Crystal, observed, Theory, Remark, ω_max(Γ) [cm⁻¹]
wurtzite AlN, "AlN (F-43m): highest zone-centre phonon = 646 cm⁻¹ (film, infrared spectroscopic ellipsometry)", DFT-r2SCAN, without LO-TO splitting, 740